Computed values

Within PBEsol+D3(BJ), ordered Cd0.25Zn0.75O (Cm) (remark: doubtful: the gap is so narrow that the bands may be inverted) is found to have an electron effective mass m* of 0.06 m0.
When LiCrSi2O6 (C2/c) is measured, the volume is 10.15 Å³/atom (335 K, diffraction). Within r2SCAN, high-temperature clinopyroxene LiCrSi2O6 (without spin polarization) is found to have a cell volume per atom of 9.8 Å3/atom.